Simulation summary

| Crystal | Space group | Case | Functional | Remark | Result | expt. |
|---|---|---|---|---|---|---|
| CSi2 | Imma | at a pressure of 3 GPa | DFT (PBEsol) | - | ρ_calc 3.174 g cm⁻³; average nearest-neighbor distance ⟨dNN⟩ 1.809 Å; average nearest-neighbor distance at the 4-coordinate C site 1.742 Å | - |
| HfTaW2Mo2 | Imm2 | - | DFT-LDA | doubtful: it includes the strain energy of another functional's geometry | formation enthalpy -0.05 eV atom⁻¹ | - |
| CuCo6 | Cmcm | - | DFT-LDA | - | calculated Eg 0.00 eV | - |
| ZnO | P4/nmm | - | rVV10 | - | ρ_calc 4.901 g cm⁻³; average nearest-neighbor distance ⟨dNN⟩ 2.028 Å; unit cell dimension a 4.004 Å; c lattice constant 3.440 Å; average nearest-neighbor distance at the 4-coordinate Zn site 2.028 Å | ZnO (P63mc): density = 5.66 g/cm³ (300 K) |
| Co2MoVSb4 | P-6m2 | - | PET-OMat-S (machine-learned potential) | - | lowest zone-center optical phonon frequency (negative if imaginary) 78.14 cm^-1 | - |
| ordered HgS0.5Te0.5 | P-4m2 | (001)-plane biaxial strain: -1% | DFT (r2SCAN) | - | energy relative to the unstrained structure 0.780 meV atom⁻¹; avg. in-plane stress (+ = tension) -0.411 GPa | - |
| AuIn4 | Ccce | - | DFT-LDA | - | electronic DOS in a window of about ±0.2 eV centered on the Fermi energy 0.397 states/eV per atom | - |
| Fe2O3 | R-3c | +1.5% uniaxial strain parallel to [1-100] | rigid-ion Morse (force field) | - | average volume per atom 9.6 Å³/atom | unstrained Fe2O3 (R-3c): volume = 10.09 Å³/atom (diffraction) |
| ZnSnPAs | I212121 | - | SevenNet-l3i5 (machine-learned potential) | without LO-TO splitting | highest-frequency Γ mode without LO–TO splitting 297 cm^-1 | - |
| W2MoReS8 | P-6m2 | - | DFT-LDA | - | formation enthalpy -0.90 eV atom⁻¹ | - |
| MnCr2O4 | I41md | - | DFT (PBEsol) | - | highest spin magnetic moment among all atomic sites 4.198 Bohr magnetons | - |
| ordered In0.5Ga0.5P | P3m1 | - | DFT (PBEsol) | - | average volume per atom 22.6 Å³/atom | - |
| CdBeSSe | Pmm2 | - | DFT (r2SCAN) | - | calculated Eg 2.04 eV | - |
| PdPt3O3Te | Pm | - | DFT (PBEsol) | without LO-TO splitting | highest-frequency Γ mode without LO–TO splitting 587 cm^-1 | - |
| NiVAs2 | Pmn21 | - | DFT (r2SCAN) | - | electronic DOS in a window of about ±0.2 eV centered on the Fermi energy 0.357 states/eV per atom; spin polarization near EF -57.96 %; highest spin magnetic moment among all atomic sites 1.174 Bohr magnetons | - |
| fluorite CdF2 | Fm-3m | - | TPSS | - | calculated lowest direct band-gap energy E_dir 3.944 eV | smallest direct gap = 8.4 eV |